Relaxed structures from a DFT study of As on O's site in HfZrO4 (Cmmm)

They can include metastable forms and reference structures, such as a clean host or a free molecule. Learned potentials proposed many of the starting structures, and made any amorphous part.

A periodic cell (AsHf12O47Zr12, charge +7), relaxed in r2SCAN with forces of up to 0.22 eV/Å left:
72
Lattice="6.855 -6.8707 0 -6.855 -6.8707 0 0 0 -9.7154" pbc="T T T"
O -1.368 -10.456 -9.713
Hf 3.651 -9.951 -9.711
O 4.665 -6.981 -9.711
O 2.066 -6.934 -9.714
Hf 0.04 -6.804 -9.714
Hf 3.374 -3.49 -9.714
O 1.335 -3.441 -9.714
O -1.285 -3.313 -9.712
Hf -0.318 -0.402 -9.711
O 0.499 -12.529 -8.504
O -3.827 -4.916 -8.496
O -3.383 -8.972 -8.12
O -0.123 -8.17 -8.093
O 0.036 -5.588 -8.073
O 3.354 -4.741 -8.078
Zr -0.233 -10.138 -8.011
O 3.416 -8.969 -8.032
Zr 3.341 -6.793 -8.035
Zr 0.064 -3.523 -8.04
O 0.047 -1.378 -8.044
Zr -3.085 -6.996 -7.934
O 1.267 -10.346 -6.57
O -4.664 -6.887 -6.572
O 4.898 -6.775 -6.57
O -1.452 -3.554 -6.544
O -1.407 -10.382 -6.431
Hf 3.333 -10.241 -6.408
Hf -6.734 -6.953 -6.428
Hf 0.129 -6.886 -6.407
O 2.169 -6.909 -6.39
O -1.988 -6.815 -6.358
O 1.28 -3.425 -6.409
Hf 3.331 -3.425 -6.43
O 0.146 -12.479 -4.856
Zr 0.023 -10.361 -4.859
O -3.46 -8.958 -4.856
O 0.061 -8.245 -4.857
Zr -3.506 -6.846 -4.855
Zr 3.663 -6.793 -4.855
O 0.058 -5.558 -4.859
O 3.407 -4.759 -4.859
O -3.557 -4.729 -4.855
Zr -0.173 -3.51 -4.855
O 3.43 -8.994 -4.848
O 0.028 -1.321 -4.849
O -1.982 -6.811 -3.365
O -1.41 -10.386 -3.292
Hf 3.33 -10.256 -3.29
Hf -6.728 -6.935 -3.268
Hf 0.133 -6.882 -3.309
O 2.171 -6.904 -3.32
O 1.279 -3.433 -3.302
Hf 3.331 -3.429 -3.286
O -1.452 -3.559 -3.166
O 1.261 -10.338 -3.143
O -4.658 -6.888 -3.135
O 4.9 -6.77 -3.139
Zr -3.069 -7.003 -1.787
Zr -0.248 -10.131 -1.708
O 3.421 -8.97 -1.678
Zr 3.345 -6.795 -1.675
Zr 0.062 -3.521 -1.669
O 0.053 -1.377 -1.666
O -3.376 -8.976 -1.597
O -0.14 -8.163 -1.624
O 0.036 -5.587 -1.639
O 3.356 -4.742 -1.635
O 0.487 -12.524 -1.24
O -3.827 -4.911 -1.249
As 1.674 -11.906 -0.015
O 1.32 -10.219 -0.011
O -2.096 -6.822 0.001

A periodic cell (AsHf12O47Zr12, charge +6, atomic moments summing to 0.7 μB), relaxed in r2SCAN with forces of up to 0.24 eV/Å left:
72
Lattice="6.855 -6.8707 0 -6.855 -6.8707 0 0 0 -9.7154" pbc="T T T"
O -1.371 -10.378 -9.714
Hf 3.631 -9.962 -9.713
O 4.654 -6.983 -9.713
O 1.338 -3.448 -9.714
O -1.29 -3.317 -9.714
Hf -0.322 -0.347 -9.713
O 0.357 -12.465 -8.416
O -3.709 -4.84 -8.403
O -3.42 -8.959 -8.11
O -0.063 -8.198 -8.097
O 0.014 -5.593 -8.081
O 3.368 -4.737 -8.09
Zr 0.06 -3.518 -8.052
O 0.049 -1.366 -8.059
Zr -0.185 -10.197 -8.024
O 3.41 -8.954 -8.026
Zr 3.329 -6.793 -8.037
Zr -3.113 -6.972 -7.942
O -4.683 -6.862 -6.571
O 4.875 -6.783 -6.565
O -1.394 -10.385 -6.452
O 1.284 -10.344 -6.536
Hf -6.757 -6.919 -6.451
O -1.428 -3.537 -6.537
Hf 3.348 -10.273 -6.432
Hf 0.113 -6.89 -6.418
O 2.152 -6.893 -6.391
O -2.003 -6.838 -6.368
O 1.294 -3.435 -6.421
Hf 3.348 -3.433 -6.437
O 0.117 -12.467 -4.857
Zr 0.017 -10.348 -4.857
O -3.456 -8.963 -4.857
O 3.441 -9.006 -4.854
O 0.042 -8.239 -4.857
Zr -3.519 -6.852 -4.855
Zr 3.638 -6.82 -4.857
O 0.044 -5.564 -4.858
O 3.419 -4.761 -4.858
O -3.52 -4.746 -4.857
Zr -0.146 -3.497 -4.857
O 0.028 -1.311 -4.855
O -1.395 -10.386 -3.265
Hf 3.347 -10.281 -3.274
Hf -6.756 -6.914 -3.257
Hf 0.115 -6.889 -3.296
O 2.153 -6.891 -3.321
O -2 -6.836 -3.349
O 1.293 -3.438 -3.292
Hf 3.347 -3.435 -3.278
O 1.282 -10.34 -3.178
O -1.427 -3.537 -3.176
O -4.683 -6.862 -3.141
O 4.875 -6.782 -3.148
Zr -3.108 -6.974 -1.776
Zr -0.19 -10.195 -1.691
O 3.412 -8.954 -1.686
Zr 3.331 -6.795 -1.675
Zr 0.059 -3.517 -1.661
O 0.05 -1.365 -1.653
O -3.418 -8.96 -1.606
O -0.068 -8.196 -1.619
O 0.013 -5.592 -1.632
O 3.369 -4.737 -1.624
O 0.35 -12.465 -1.308
O -3.706 -4.836 -1.324
O 1.363 -10.354 -0.004
O -2.098 -6.859 0
O 2.062 -6.92 0.001
Hf 0.03 -6.841 0.001
As -5.105 -5.198 -0.004
Hf 3.385 -3.459 0.001

A periodic cell (AsHf12O47Zr12, charge +7), relaxed in r2SCAN with forces of up to 0.29 eV/Å left:
72
Lattice="6.855 -6.8707 0 -6.855 -6.8707 0 0 0 -9.7154" pbc="T T T"
O 4.766 -6.984 -9.697
O -1.341 -3.364 -9.658
O 1.294 -3.447 -9.65
O 1.327 -10.796 -9.392
O -4.871 -6.603 -9.384
O -0.06 -12.569 -8.096
Zr -0.458 -10.167 -8.089
O -3.238 -9.123 -8.09
O 3.33 -9.028 -8.091
O -0.111 -8.238 -8.09
Zr -3.035 -7.174 -8.089
Zr 3.364 -6.902 -8.092
O -0.084 -5.697 -8.092
As -5.146 -5.228 -8.1
O -3.411 -4.857 -8.098
O 3.434 -4.818 -8.092
Zr -0.008 -3.766 -8.092
O 1.329 -10.798 -6.807
O -4.872 -6.605 -6.811
O 4.77 -6.976 -6.49
O 2.075 -6.881 -6.468
O -1.345 -3.375 -6.528
O 1.293 -3.446 -6.534
O -1.397 -10.434 -6.361
Hf 3.515 -10.197 -6.411
O -2.052 -6.935 -6.389
Hf 0.054 -6.939 -6.391
Hf 3.335 -3.555 -6.416
Hf 6.713 -6.799 -6.239
O -3.523 -8.97 -4.916
O 0.062 -8.285 -4.862
O -3.43 -4.763 -4.899
O 0.092 -1.365 -4.926
O -0.066 -12.477 -4.753
Zr -0.023 -10.346 -4.785
O 3.296 -9.005 -4.85
Zr -3.436 -6.855 -4.814
Zr 3.391 -6.869 -4.81
O -0.022 -5.602 -4.843
O 3.387 -4.776 -4.793
Zr -0.009 -3.515 -4.839
O 1.328 -10.428 -3.234
O -1.331 -10.288 -3.229
Hf -3.479 -10.231 -3.233
O 4.772 -7.009 -3.234
O -4.79 -6.872 -3.234
O -2.13 -6.906 -3.233
Hf 0.007 -6.931 -3.233
O 2.051 -6.89 -3.236
Hf -3.447 -3.488 -3.237
O -1.355 -3.396 -3.235
O 1.308 -3.424 -3.236
Hf -0.006 -0.2 -3.238
O -0.069 -12.482 -1.714
Zr -0.01 -10.35 -1.673
Zr -3.437 -6.852 -1.652
Zr 3.387 -6.867 -1.66
O 3.386 -4.775 -1.673
O -3.525 -8.969 -1.551
O 3.294 -9.005 -1.624
O 0.066 -8.287 -1.606
O -0.023 -5.603 -1.624
O -3.426 -4.759 -1.57
Zr -0.004 -3.518 -1.632
O 0.093 -1.368 -1.551
Hf 6.708 -6.809 -0.231
O -1.396 -10.428 -0.106
Hf 3.52 -10.19 -0.058
O -2.053 -6.938 -0.078
Hf 0.053 -6.942 -0.076
Hf 3.337 -3.553 -0.052
O 2.075 -6.882 -0.001

A periodic cell (AsHf12O47Zr12, charge +6, atomic moments summing to 0.9 μB), relaxed in r2SCAN with forces of up to 0.19 eV/Å left:
72
Lattice="6.855 -6.8707 0 -6.855 -6.8707 0 0 0 -9.7154" pbc="T T T"
O 2.071 -6.894 -9.704
O -1.335 -3.335 -9.668
O 1.296 -3.441 -9.642
O 1.307 -10.636 -9.477
O -4.847 -6.732 -9.458
O -0.172 -12.62 -8.093
Zr -0.435 -10.173 -8.092
O -3.237 -9.128 -8.092
O 3.344 -9.02 -8.092
O -0.141 -8.231 -8.092
Zr -3.051 -7.173 -8.091
Zr 3.391 -6.902 -8.092
O -0.087 -5.692 -8.092
As -5.128 -5.211 -8.094
O -3.319 -4.83 -8.093
O 3.44 -4.822 -8.092
Zr -0.03 -3.767 -8.093
O 1.308 -10.638 -6.708
O -4.847 -6.73 -6.729
O 4.761 -7.015 -6.468
O 2.071 -6.894 -6.481
O 1.296 -3.437 -6.545
O -1.336 -3.34 -6.517
O -1.401 -10.408 -6.36
Hf 3.505 -10.189 -6.41
O -2.054 -6.949 -6.385
Hf 0.046 -6.943 -6.396
Hf 3.344 -3.551 -6.42
Hf 6.726 -6.819 -6.255
O -3.523 -8.989 -4.902
O 0.055 -8.268 -4.85
O -0.021 -5.593 -4.857
O -3.427 -4.772 -4.912
O 0.068 -1.367 -4.886
O -0.062 -12.47 -4.785
Zr 0.013 -10.333 -4.809
O 3.317 -9.012 -4.824
Zr -3.461 -6.872 -4.829
Zr 3.376 -6.882 -4.816
O 3.382 -4.788 -4.807
Zr 0.008 -3.504 -4.839
O 1.341 -10.436 -3.234
Hf -3.441 -10.253 -3.235
O -1.324 -10.3 -3.234
O 4.758 -6.976 -3.235
O -4.803 -6.862 -3.234
O -2.14 -6.904 -3.233
Hf -0.023 -6.911 -3.235
O 2.039 -6.887 -3.235
Hf -3.435 -3.519 -3.235
O -1.346 -3.431 -3.236
O 1.324 -3.442 -3.235
Hf -0.024 -0.154 -3.235
O -0.06 -12.471 -1.683
Zr 0.014 -10.333 -1.66
Zr 3.375 -6.881 -1.655
O 3.383 -4.788 -1.662
O -3.521 -8.989 -1.566
O 3.318 -9.012 -1.646
O 0.057 -8.268 -1.62
Zr -3.464 -6.872 -1.637
O -0.023 -5.594 -1.613
O -3.426 -4.771 -1.557
Zr 0.008 -3.504 -1.633
O 0.067 -1.367 -1.584
Hf 6.725 -6.821 -0.214
O -1.401 -10.409 -0.108
Hf 3.505 -10.188 -0.058
O -2.055 -6.95 -0.083
Hf 0.045 -6.943 -0.073
O 4.76 -7.016 -0.002
Hf 3.344 -3.551 -0.049

A periodic cell (AsHf12O47Zr12, charge +1), relaxed in r2SCAN with forces of up to 0.39 eV/Å left:
72
Lattice="6.855 -6.8707 0 -6.855 -6.8707 0 0 0 -9.7154" pbc="T T T"
O -1.392 -10.342 -9.705
O 2.034 -6.877 -9.706
Hf -3.502 -3.544 -9.672
Hf 3.357 -3.478 -9.706
O 1.289 -3.44 -9.675
As -4.959 -5.896 -9.319
O 0.288 -12.461 -8.281
Zr -0.069 -10.205 -8.106
O -3.357 -8.981 -8.092
O 3.386 -8.981 -8.104
Zr 3.388 -6.896 -8.084
O -0.076 -5.58 -8.099
O 3.394 -4.773 -8.09
Zr -0.177 -3.492 -8.091
O -0.078 -1.346 -8.138
O -0.16 -8.152 -8.048
Zr -3.028 -6.952 -7.96
O -2.918 -4.673 -7.942
O -1.349 -10.36 -6.475
O 1.355 -10.322 -6.546
O -4.704 -6.892 -6.529
O 2.108 -6.868 -6.463
O 4.83 -6.835 -6.529
O 1.324 -3.463 -6.542
Hf 3.39 -3.452 -6.47
Hf 0.073 -0.082 -6.508
Hf 0.074 -6.824 -6.418
Hf -3.392 -3.406 -6.448
O -1.311 -3.267 -6.36
O -1.997 -6.845 -6.228
O 0.036 -12.432 -4.93
Zr 0.054 -10.313 -4.877
O -3.498 -8.98 -4.861
O 0.067 -8.21 -4.871
Zr 3.508 -6.862 -4.869
Zr -3.548 -6.835 -4.858
O 0.103 -1.291 -4.885
O 3.429 -8.945 -4.832
O 0.044 -5.531 -4.829
O 3.418 -4.754 -4.85
O -3.469 -4.735 -4.84
Zr 0.077 -3.419 -4.847
Hf -0.01 -13.678 -3.282
O -1.347 -10.282 -3.286
O -2.082 -6.911 -3.276
Hf 0.022 -6.908 -3.263
O 2.078 -6.873 -3.283
O -1.323 -3.415 -3.265
O 1.337 -10.358 -3.209
Hf -3.421 -10.297 -3.242
Hf 3.451 -10.272 -3.215
O 4.762 -6.896 -3.232
O -4.787 -6.812 -3.179
O 1.367 -3.444 -3.208
O -0.21 -12.447 -1.659
O -0.069 -8.201 -1.651
Zr -3.301 -6.893 -1.729
Zr 3.328 -6.898 -1.655
O -3.289 -4.77 -1.674
O 0.027 -1.364 -1.733
Zr -0.057 -10.348 -1.623
O -3.463 -8.967 -1.588
O 3.392 -8.989 -1.585
O -0.006 -5.588 -1.626
O 3.39 -4.761 -1.623
Zr -0.008 -3.507 -1.631
Hf 6.583 -7.121 -0.143
O -2.089 -6.884 -0.051
O -1.377 -3.331 -0.072
O 1.267 -10.05 -0.008
Hf 0.013 -6.916 -0.03
O 4.656 -6.825 -0.016

A periodic cell (AsHf12O47Zr12, charge +1), relaxed in r2SCAN with forces of up to 0.21 eV/Å left:
72
Lattice="6.855 -6.8707 0 -6.855 -6.8707 0 0 0 -9.7154" pbc="T T T"
O 1.267 -10.06 -9.711
O -1.983 -6.934 -9.696
Hf 0.075 -6.888 -9.712
O 2.087 -6.919 -9.704
Hf 6.608 -6.865 -9.65
O -1.393 -3.429 -9.696
As -4.715 -5.847 -9.506
O 3.442 -9.062 -8.154
O -3.581 -4.949 -8.17
Zr -0.1 -10.286 -8.086
O -3.426 -9.077 -8.103
Zr 3.409 -6.942 -8.052
O 0.013 -5.546 -8.102
O 3.403 -4.817 -8.092
Zr -0.022 -3.434 -8.113
O -0.006 -1.301 -8.102
O -0.287 -12.376 -7.977
O -0.167 -8.15 -8.035
Zr -3.048 -7.139 -7.958
O 1.317 -10.324 -6.535
Hf 3.394 -10.325 -6.512
O -4.711 -6.932 -6.547
O 2.111 -6.874 -6.462
O 4.792 -6.942 -6.465
Hf -6.795 -6.849 -6.46
O -1.375 -3.489 -6.5
O 1.336 -3.428 -6.512
O -1.385 -10.257 -6.418
Hf 0.065 -6.821 -6.434
Hf 3.401 -3.531 -6.446
O -2.016 -6.799 -6.284
O 3.402 -8.995 -4.972
Zr 0.02 -10.287 -4.851
O -3.505 -8.992 -4.875
O 0.086 -8.184 -4.866
Zr 3.513 -6.886 -4.853
O -3.504 -4.757 -4.889
Zr 0.024 -3.395 -4.872
O 0.075 -12.42 -4.822
Zr -3.564 -6.858 -4.835
O 0.074 -5.504 -4.838
O 3.417 -4.781 -4.824
O 0.084 -1.286 -4.838
O -2.019 -6.881 -3.389
O -1.366 -10.27 -3.269
Hf 3.435 -10.277 -3.312
Hf 0.053 -6.856 -3.27
O 2.108 -6.905 -3.268
O -1.327 -3.272 -3.318
Hf -3.452 -10.256 -3.237
O 1.347 -10.308 -3.201
Hf -6.808 -6.867 -3.18
O 4.801 -6.916 -3.217
O 1.326 -3.416 -3.209
O -4.713 -6.854 -3.092
O -3.047 -4.703 -1.837
O 3.386 -8.977 -1.654
O -0.069 -8.158 -1.653
Zr -3.099 -6.864 -1.691
Zr 3.375 -6.872 -1.657
O 3.393 -4.77 -1.655
O -0.07 -12.401 -1.6
Zr -0.053 -10.274 -1.621
O -3.406 -8.96 -1.583
O -0.017 -5.548 -1.62
Zr -0.08 -3.436 -1.638
O 0.021 -1.291 -1.522
Hf 3.377 -10.335 -0.139
O -1.4 -10.326 -0.015
O 4.662 -6.841 -0.007
O 1.31 -3.452 -0.029
Hf 3.373 -3.523 -0.021

A periodic cell (AsHf12O47Zr12, atomic moments summing to 0.6 μB), relaxed in r2SCAN with forces of up to 0.39 eV/Å left:
72
Lattice="6.855 -6.8707 0 -6.855 -6.8707 0 0 0 -9.7154" pbc="T T T"
O -1.365 -10.266 -9.713
Hf 6.519 -7.064 -9.708
O -2.004 -6.98 -9.701
O 4.59 -6.811 -9.711
Hf -3.408 -3.569 -9.705
O -1.335 -3.375 -9.711
O -0.27 -12.436 -8.052
Zr -0.053 -10.381 -8.085
O -3.411 -8.962 -8.105
O 3.374 -8.989 -8.143
O 0.019 -8.224 -8.07
Zr 3.336 -6.885 -8.061
O -0.026 -5.589 -8.098
O 3.412 -4.75 -8.085
Zr -0.023 -3.499 -8.082
O -0.035 -1.359 -8.091
Zr -3.181 -6.876 -8.003
O -3.094 -4.716 -7.975
O 1.362 -10.375 -6.518
Hf -3.421 -10.28 -6.473
Hf 3.46 -10.255 -6.473
Hf -6.834 -6.869 -6.491
O 4.761 -6.934 -6.496
O -4.757 -6.845 -6.524
O 1.362 -3.441 -6.512
O -1.34 -10.266 -6.437
Hf 0.034 -6.888 -6.448
O 2.086 -6.857 -6.439
O -1.306 -3.355 -6.428
O -2.023 -6.874 -6.334
O 0.002 -12.432 -4.857
Zr 0.06 -10.317 -4.859
O -3.493 -8.968 -4.857
O 3.416 -8.948 -4.85
O 0.094 -8.218 -4.857
Zr 3.512 -6.852 -4.86
Zr -3.534 -6.823 -4.857
O 0.065 -5.536 -4.864
O -3.45 -4.721 -4.859
O 3.444 -4.744 -4.863
Zr 0.054 -3.409 -4.858
O 0.053 -1.306 -4.853
O -2.013 -6.862 -3.415
Hf -3.425 -10.298 -3.252
O -1.344 -10.276 -3.284
Hf 0.048 -6.874 -3.276
O 2.092 -6.851 -3.271
O -1.311 -3.375 -3.287
O 1.359 -10.37 -3.195
Hf 3.454 -10.267 -3.234
Hf -6.817 -6.867 -3.215
O -4.746 -6.859 -3.2
O 4.768 -6.92 -3.227
O 1.36 -3.443 -3.199
O -0.26 -12.432 -1.656
O -0.012 -8.219 -1.654
Zr -3.122 -6.906 -1.71
Zr 3.361 -6.89 -1.659
O -3.116 -4.726 -1.725
Zr -0.066 -10.373 -1.637
O -3.392 -8.969 -1.618
O 3.388 -8.994 -1.57
O -0.05 -5.589 -1.619
O 3.416 -4.751 -1.629
Zr -0.032 -3.494 -1.63
O -0.065 -1.361 -1.625
O 1.34 -10.418 -0.007
Hf 0.044 -6.965 0.001
O 2.049 -6.854 -0.009
As -4.875 -6.199 -0.041
Hf 3.401 -3.456 0.001
O 1.332 -3.442 -0.003

A periodic cell (AsHf24O95Zr24, charge +7), relaxed in r2SCAN with forces of up to 0.13 eV/Å left:
144
Lattice="-13.71 0 0 -6.855 -6.8707 9.7154 -6.855 6.8707 9.7154" pbc="T T T"
Zr -3.513 0.036 1.66
Zr -9.994 -0.119 1.814
O -11.538 0.008 3.207
Hf -6.761 -0.035 3.248
O -15.698 0.082 3.162
O -4.731 -0.006 3.287
Hf -13.612 -0.082 3.353
O -8.858 0.054 3.362
O -3.419 -2.093 4.832
O -6.822 1.323 4.842
O -3.431 2.128 4.847
O -10.29 -2.088 4.858
O -13.696 -1.327 4.869
O -6.826 -1.337 4.878
Zr -17.026 0.058 4.862
O -13.64 1.299 4.863
O -10.337 2.141 4.874
Zr -13.693 3.413 4.913
Zr -6.929 3.4 4.853
Zr -10.317 0.028 4.959
Hf -17.207 -3.34 6.335
O -8.235 -3.496 6.426
O -12.391 -3.422 6.45
Hf -6.812 0.039 6.423
O -4.73 0.002 6.448
Hf -17.163 3.432 6.429
O -5.529 3.44 6.443
O -15.133 -3.522 6.523
O -5.563 -3.461 6.543
Hf -10.338 -3.4 6.477
O -15.76 0.017 6.489
Hf -13.691 0.011 6.543
O -11.615 -0.003 6.536
O -8.908 0.036 6.483
O -15.071 3.423 6.468
O -12.371 3.449 6.504
Hf -10.289 3.43 6.548
O -8.211 3.431 6.485
Zr -7.054 -3.234 7.992
O -17.126 -2.117 8.025
O -6.785 5.54 8.037
O -13.715 -5.576 8.082
O -10.327 -4.743 8.083
Zr -13.657 -3.465 8.061
O -10.188 -2.113 8.1
O -13.713 -1.355 8.09
O -6.872 -1.288 8.097
Zr -10.235 0.014 8.13
Zr -17.134 0.066 8.08
O -13.724 1.312 8.127
O -6.815 1.332 8.091
O -17.151 2.132 8.094
O -10.252 2.135 8.134
Zr -13.733 3.424 8.113
Zr -6.835 3.393 8.075
O -17.166 4.788 8.103
O -10.286 4.8 8.087
O -13.809 5.555 8.081
O -6.361 -5.637 8.479
O -17.544 -4.93 8.468
O -15.872 -6.869 9.713
O -9.026 -6.812 9.714
As -18.884 -5.038 9.697
O -8.171 -3.551 9.715
O -15.018 -3.499 9.713
O -12.358 -3.437 9.712
Hf -10.306 -3.439 9.712
O -19.207 -3.342 9.705
Hf -16.894 -3.08 9.715
O -15.805 -0.133 9.713
O -18.467 -0.045 9.712
Hf -13.692 -0.046 9.716
O -11.608 -0.036 9.711
O -8.885 0.022 9.714
Hf -20.532 0.084 9.711
Hf -17.146 3.41 9.713
O -15.084 3.44 9.713
O -19.219 3.459 9.714
O -12.375 3.491 9.711
Hf -10.293 3.496 9.714
O -8.171 3.643 9.713
Hf -7.191 6.49 9.712
Hf -13.707 6.865 9.715
O -11.664 6.86 9.712
O -20.061 -5.64 10.922
O -17.545 -4.933 10.928
O -13.716 -5.574 11.343
O -10.326 -4.744 11.341
O -10.198 -2.114 11.325
O -13.71 -1.356 11.338
O -20.574 -1.292 11.325
Zr -10.24 0.013 11.292
Zr -17.139 0.069 11.346
O -20.522 1.33 11.334
O -13.722 1.312 11.301
O -17.153 2.134 11.334
O -10.254 2.134 11.292
Zr -13.733 3.424 11.312
O -17.169 4.792 11.321
O -10.286 4.799 11.34
O -13.804 5.554 11.344
Zr -13.654 -3.465 11.364
Zr -20.751 -3.238 11.433
O -17.13 -2.117 11.403
Zr -20.545 3.392 11.351
O -20.498 5.54 11.388
O -19.264 -3.467 12.885
O -15.131 -3.518 12.903
Hf -10.334 -3.402 12.946
O -22.617 0.032 12.939
O -15.763 0.017 12.937
Hf -13.692 0.011 12.886
O -11.615 -0.004 12.89
O -21.922 3.431 12.942
O -12.371 3.449 12.921
Hf -10.29 3.428 12.881
O -21.939 -3.498 12.992
O -12.388 -3.424 12.977
Hf -20.527 0.034 13
O -18.439 0.001 12.979
O -19.24 3.443 12.983
Hf -17.164 3.437 12.995
O -15.072 3.427 12.956
Hf -17.2 -3.331 13.1
O -20.532 -1.339 14.547
Zr -10.312 0.023 14.464
Zr -13.691 3.415 14.512
O -17.125 -2.086 14.601
O -10.286 -2.092 14.568
O -13.695 -1.325 14.56
Zr -17.018 0.064 14.569
O -20.529 1.32 14.583
O -13.639 1.302 14.562
O -17.143 2.131 14.577
O -10.338 2.138 14.553
Zr -20.639 3.395 14.572
Hf -13.606 -0.073 16.076
O -18.439 -0.005 16.138
O -22.563 0.052 16.057
Hf -20.468 -0.037 16.177
O -11.532 0.002 16.218
O -15.695 0.087 16.268
Zr -23.693 -0.125 17.608
Zr -17.221 0.038 17.767

A periodic cell (AsHf24O95Zr24, charge +6, atomic moments summing to 0.7 μB), relaxed in r2SCAN:
144
Lattice="-13.71 0 0 -6.855 -6.8707 9.7154 -6.855 6.8707 9.7154" pbc="T T T"
Hf -6.86 0 -0.001
Zr -3.522 0.034 1.662
Zr -10.019 -0.089 1.8
O -11.554 0.029 3.2
O -15.721 0.076 3.164
Hf -13.631 -0.042 3.318
Hf -6.777 -0.016 3.253
O -4.745 0.001 3.29
O -8.874 0.05 3.349
O -13.699 -1.311 4.848
O -17.134 -2.1 4.856
O -10.294 -2.088 4.86
O -6.839 -1.329 4.874
Zr -17.042 0.047 4.868
O -13.66 1.314 4.857
O -6.838 1.327 4.857
O -10.326 2.135 4.871
O -3.431 2.13 4.854
Zr -13.701 3.427 4.907
Zr -6.925 3.415 4.861
Zr -10.324 0.025 4.953
Hf -17.203 -3.37 6.375
O -12.391 -3.425 6.449
Hf -6.829 0.025 6.44
O -4.742 0.017 6.45
Hf -17.165 3.441 6.436
O -15.121 -3.503 6.52
O -8.23 -3.493 6.452
O -5.555 -3.455 6.517
Hf -10.333 -3.406 6.48
O -15.77 0.025 6.49
Hf -13.703 0.017 6.526
O -11.626 0.01 6.526
O -8.92 0.023 6.485
O -15.076 3.438 6.474
Hf -10.293 3.438 6.53
O -8.216 3.444 6.49
O -5.532 3.443 6.454
O -12.376 3.45 6.497
Zr -7.014 -3.297 8.012
O -17.141 -2.091 8.025
O -13.726 -5.562 8.085
O -10.323 -4.743 8.092
Zr -13.663 -3.449 8.066
O -10.239 -2.106 8.094
O -13.712 -1.34 8.087
O -6.841 -1.316 8.107
Zr -10.254 0.018 8.128
Zr -17.145 0.077 8.084
O -13.729 1.321 8.119
O -6.834 1.326 8.097
O -17.15 2.146 8.097
O -10.264 2.137 8.124
Zr -13.733 3.432 8.112
Zr -6.843 3.396 8.084
O -17.175 4.804 8.105
O -10.299 4.798 8.087
O -13.789 5.564 8.081
O -6.794 5.553 8.064
O -6.495 -5.557 8.411
O -17.441 -4.841 8.398
O -15.868 -6.863 9.715
O -11.673 -6.869 9.715
O -9.043 -6.842 9.715
As -18.811 -5.197 9.71
O -19.179 -3.472 9.711
O -15.021 -3.455 9.715
O -8.193 -3.483 9.715
O -12.364 -3.435 9.714
Hf -10.308 -3.422 9.715
Hf -16.92 -3.086 9.714
O -15.809 -0.104 9.715
O -18.473 -0.023 9.714
Hf -13.704 -0.029 9.715
O -11.618 -0.017 9.714
O -8.902 0.007 9.715
Hf -20.547 0.053 9.714
Hf -17.149 3.435 9.714
O -19.224 3.45 9.715
O -15.084 3.456 9.714
O -12.379 3.484 9.714
Hf -10.297 3.488 9.715
O -8.186 3.595 9.715
Hf -7.184 6.568 9.714
O -20.201 -5.558 11.01
O -17.444 -4.845 11.02
O -13.727 -5.562 11.344
O -10.323 -4.743 11.337
O -10.24 -2.106 11.335
O -20.549 -1.317 11.322
O -13.711 -1.34 11.343
Zr -10.254 0.018 11.301
Zr -17.147 0.077 11.346
O -20.543 1.325 11.333
O -13.729 1.321 11.311
O -17.151 2.147 11.332
O -10.264 2.136 11.306
Zr -20.553 3.395 11.345
Zr -13.733 3.432 11.317
O -17.176 4.805 11.323
O -10.299 4.797 11.343
O -13.789 5.564 11.348
Zr -13.662 -3.448 11.363
Zr -20.72 -3.298 11.416
O -17.142 -2.091 11.404
O -20.504 5.553 11.365
O -19.263 -3.456 12.913
O -15.12 -3.502 12.909
Hf -10.332 -3.408 12.949
O -22.628 0.021 12.943
O -15.77 0.024 12.94
Hf -13.702 0.017 12.905
O -11.625 0.01 12.904
O -21.926 3.444 12.94
Hf -10.294 3.437 12.901
O -12.376 3.45 12.932
O -21.938 -3.495 12.974
O -12.39 -3.424 12.981
Hf -20.537 0.023 12.989
O -18.451 0.017 12.979
O -19.243 3.444 12.976
Hf -17.166 3.443 12.993
O -15.076 3.439 12.954
Hf -17.201 -3.365 13.058
Zr -10.321 0.023 14.474
Zr -13.702 3.428 14.522
O -17.132 -2.097 14.576
O -10.292 -2.089 14.569
O -20.548 -1.33 14.555
O -13.699 -1.309 14.583
Zr -17.036 0.05 14.565
O -20.548 1.326 14.572
O -13.661 1.315 14.572
O -17.141 2.131 14.575
O -10.325 2.134 14.558
Zr -20.637 3.412 14.569
O -22.582 0.049 16.079
O -18.454 0.002 16.139
Hf -13.629 -0.038 16.113
Hf -20.486 -0.017 16.175
O -11.553 0.028 16.228
O -15.721 0.078 16.265
Zr -23.726 -0.09 17.628
Zr -17.233 0.035 17.77
